We ran DFT (LDA) on YTaBr7Cl (P1) (+2.4% biaxial strain in the (100) plane, other dimensions held) and found that its hole mass (harmonic mean over directions) is 1.142 m_e, its energy relative to the unstrained cell is 5.030 meV/atom and its mean in-plane stress, positive in tension is 1.100 GPa.
When Sn3CGe2 (I-4m2, No. 119) (+1.5% biaxial strain in the (001) plane) is calculated with DFT (PBE), the strain normal to the (001) plane is -1.394 %.
When Cs2AgAuCl6 (Fm-3m, No. 225) is calculated with vdW-DF2, the density of states within about 0.2 eV of the Fermi level is 0.238 states/eV per atom.
When Hf2VCN2 (Imm2, No. 44) is calculated with DFT (r2SCAN) (remark: not the ground state; doubtful), the calculated band gap is 0.00 eV.
When Pb3Hg2Te5 (C2/m) (-1.2% biaxial strain in the (100) plane) is calculated with MACE-MPA-0 (machine-learned potential), the volume is 32.8 Å³/atom.
We ran DFT (PBE) on PbCaRu2O6 (I-42m, No. 121) and found that its volume is 12.2 Å³/atom.
When ordered Cd0.5Mg0.25Zn0.25Se (P2221, No. 17) is calculated with MACE-MPA-0 (machine-learned potential) (remark: without LO-TO splitting), the highest zone-center phonon is 278 cm-1.
We ran r2SCAN+D3(BJ) on MnC2O6 (P21/c, No. 14) (spins alternating (001) planes) and found that its calculated band gap is 2.56 eV.
We ran DFT (PBEsol) on Pt3NiSi4 (Pm, No. 6) (remark: doubtful: it includes the strain energy of another functional's geometry) and found that its formation energy is -0.67 eV/atom.
When Na2YAuCl6 (Fm-3m, No. 225) is calculated with DFT (PBE), the hole mass (harmonic mean over directions) is 0.821 m_e.
We ran SevenNet-0 (machine-learned potential) on Sn4GeSi7 (Cm, No. 8) and found that its volume is 24.9 Å³/atom.
We ran DFT (PBE) on LaZnPO (P4/nmm) (-1% biaxial strain in the (100) plane) and found that its lowest optical phonon at the zone centre (negative if imaginary) is 62.69 cm⁻¹.
We ran DFT (PBEsol) on MoCrC2 (P63/mmc, No. 194) (-1% biaxial strain in the (0001) plane) and found that its strain normal to the (0001) plane is 0.512 %.
When WReO6 (Pmma) (on the lattice of WMoO6) is calculated with DFT (PBEsol), the mean distance to the nearest neighbour is 1.888 Å and the mean distance from the Re site to its 6 nearest neighbours is 1.886 Å.
We ran DFT (PBEsol) on monoclinic ZrO2 (P21/c) (at 7.5 GPa) and found that its enthalpy relative to the P42/nmc structure is -4.090 meV/atom.
We ran PBE0@PBE on a two-dimensional structure of Bi2STe2 and found that its calculated band gap is 2.22 eV.
We ran MACE-MPA-0 (machine-learned potential) on Zr2TiMoSi8 (P2, No. 3) (remark: without LO-TO splitting) and found that its highest zone-center phonon is 351 cm-1.
When a two-dimensional structure of InSe is calculated with LDA (VWN), the calculated smallest direct gap is 1.944 eV.
When Cu3Al (P4/mmm) (-4.5% uniaxial strain along [001]) is calculated with PET-OMat-S (machine-learned potential), the lowest optical phonon at the zone centre (negative if imaginary) is 138.4 cm⁻¹.
When Ba2TiSnO6 (P4/mmm, No. 123) (-2.4% uniaxial strain along [001]) is calculated with SCAN, the electron effective mass is 0.40 m_e.
When PdNiAuZn (F-43m, No. 216) is calculated with DFT (PBEsol), the formation energy is -0.20 eV/atom.
We ran DFT (PBE) on YInSc2Al2N6 (C2, No. 5) (-0.8% uniaxial strain along [010]) and found that its lattice constant a is 5.554 Å, its lattice constant b is 9.448 Å, its lattice constant c is 5.551 Å, its density is 5.278 g/cm³, its mean distance to the nearest neighbour is 2.137 Å and its shortest distance from In to its first shell of neighbours is 2.276 Å.
We ran r2SCAN+rVV10 on Ca3WO6 (R-3, No. 148) (+2% biaxial strain in the (0001) plane) and found that its calculated smallest direct gap is 3.560 eV.
We ran rSCAN on a two-dimensional structure of NbSe2 and found that its work function is 5.70 eV.
When GaGe2SbTe5 (P3m1, No. 156) is calculated with vdW-DF2, the density of states within about 0.2 eV of the Fermi level is 0.271 states/eV per atom.
When KLi6VO6 (R-3m, No. 166) is calculated with PBE+U, the volume is 9.7 Å³/atom.
We ran DFT (PBEsol) on M'-type YTaO4 (+0.8% biaxial strain in the (001) plane) and found that its energy relative to the unstrained cell is 1.388 meV/atom and its mean in-plane stress, positive in tension is 2.069 GPa.
We ran DFT (PBE) on AgZn2InSe4 (I-42m, No. 121) (at 0.5 GPa) and found that its electron effective mass is 0.05 m_e.
When ordered CdTe0.75Se0.25 (P-43m, No. 215) (-1.5% biaxial strain in the (111) plane) is calculated with PET-OMAD-S (machine-learned potential), the energy relative to the unstrained cell is 3.293 meV/atom and the mean in-plane stress, positive in tension is -1.085 GPa.
We ran WC on MgSnN2 (P3m1, No. 156) (-0.8% biaxial strain in the (11-20) plane) and found that its calculated band gap is 0.00 eV. Experimentally, unstrained MgSnN2 (alloy, Fm-3m) has a band gap of 2.3 eV.
We ran rev-vdW-DF2 on InB5As6 (Amm2, No. 38) (remark: doubtful) and found that its lattice constant a is 7.224 Å.
When low cristobalite (SiO2) is calculated with rSCAN, the calculated smallest direct gap is 6.260 eV. As measured, SiO2 (P42/mnm) has an optical gap of 8.75 eV (single crystal, 290 K, optical absorption threshold).